Calculated properties

V4Ir6AlIn (I4/mmm, No. 139) by SCAN => density of states within about 0.4 eV of the Fermi level 0.791 states/eV per atom
yttrium orthoaluminate (R32, No. 155) by mBJ => mean electron effective mass 0.98 electron masses
RbLaSe2 (R-3m) by LDA => mean electron effective mass 0.59 electron masses
wurtzite zinc sulfide (P63mc, No. 186), uniaxial [11-20] strain of -1.2% by LDA => energy relative to the unstrained cell 0.817 meV/atom, uniaxial stress, positive in tension -1.165 GPa
ScTiCu4GeAl (P4/mmm, No. 123) by HISS => theoretical band gap 0.0 eV
ScPtPd2 (P4/mmm, No. 123) by PBEsol (remark: without LO-TO splitting) => highest zone-center phonon frequency 222 cm⁻¹
ScRhZn4 (F-43m, No. 216), uniaxial [001] strain of -1.2% by r²SCAN (remark: doubtful) => static dielectric constant 54
SrRuRhSi2 (I-4m2, No. 119) by MS-PBEl => density of states within about 0.2 eV of the Fermi level 0.442 states/eV per atom
Fr2AsCl5 (I4mm, No. 107), (001) in-plane biaxial strain of +0.75% by r²SCAN => lowest optical phonon at the zone centre (negative if imaginary) 29.10 cm⁻¹, mean electronic relative permittivity 2.760, long-wavelength refractive index (mean over directions) 1.661, birefringence (extraordinary less ordinary index) -0.123
InGa3P2Sb2 (Pm, No. 6) by r2SCAN+SOC => volume 26 Å³ per atom
Hf5Te (C2/m) by PBEsol => volume 21 Å³ per atom
AuTlBr4 (C2/m, No. 12), (010) in-plane biaxial strain of -1.5% by rVV10 (remark: without LO-TO splitting) => highest zone-center phonon frequency 223 cm⁻¹
TiPdZnIn (F-43m, No. 216) by AM05 => density of states within about 0.2 eV of the Fermi level 0.550 states/eV per atom, mean Fermi velocity 3.756 10⁵ m/s
Ga3AlAs2Sb2 (Pmm2, No. 25) by r²SCAN => density 5.063 g/cm³, mean distance to the nearest neighbour 2.529 Å, lattice constant a 4.181 Å, lattice constant b 4.182 Å, lattice constant c 11.81 Å, mean distance from the As site to its 4 nearest neighbours 2.501 Å
ordered Hg0.5Zn0.5S (Pna21, No. 33) by HSE06 => theoretical smallest direct gap 1.712 eV
L21 Co2MnGa, +4.5% axial strain along [111] at fixed cross-section by WC => net magnetic moment 1.0 μB per atom [observed: unstrained Co2MnGa (L21 full Heusler (Cu2MnAl type), Fm-3m): saturation moment per atom = 1.012 μB (magnetometry)]
Mg4ZnS2SeTe2 (Cm, No. 8) by r²SCAN (remark: doubtful) => hole mass (harmonic mean over directions) 0.667 m_e
HfZrSn2Te8 (I-4m2, No. 119) by PBEsol => formation energy -0.3 eV per atom
Mg2Pd3Sb (P-3m1) by PET-OMAD-S (machine-learned potential) => elastic constant C44 30.24 GPa, Poisson's ratio (Hill average) 0.358, longitudinal speed of sound in a polycrystal 4.359 km/s, transverse speed of sound in a polycrystal 2.047 km/s, elastic Debye temperature 270.5 K
MgGa2SnAs4 (I-42m, No. 121) by PBE0 => elastic constant C44 43.62 GPa, Poisson's ratio (Hill average) 0.270, longitudinal speed of sound in a polycrystal 4.744 km/s, transverse speed of sound in a polycrystal 2.662 km/s, elastic Debye temperature 301.1 K
Ti3Ga (Pm-3n, No. 223) by PBEsol => density of states within about 0.2 eV of the Fermi level 1.234 states/eV per atom, shear modulus (Hill average) 68.59 GPa, Young's modulus (Hill average) 174.3 GPa, elastic constant C11 230.3 GPa, elastic constant C12 75.13 GPa, elastic constant C44 63.17 GPa
IrSiGe (Pmn21, No. 31) by LDA (VWN) (remark: doubtful: it includes the strain energy of another functional's geometry) => energy of mixing from IrGe2 and IrSi2 in the Pnnm structure -11.04 meV/atom
FrMnCl3 (P63/mmc, No. 194) by optB86b-vdW+U (remark: not the ground state) => largest spin moment on one atom 4.591 μB
Co2LiSn (Fm-3m, No. 225) by HSE12s => mean Fermi velocity 7.554 10⁵ m/s, Poisson's ratio (Hill average) 0.239, longitudinal speed of sound in a polycrystal 5.639 km/s, transverse speed of sound in a polycrystal 3.301 km/s, elastic Debye temperature 470.3 K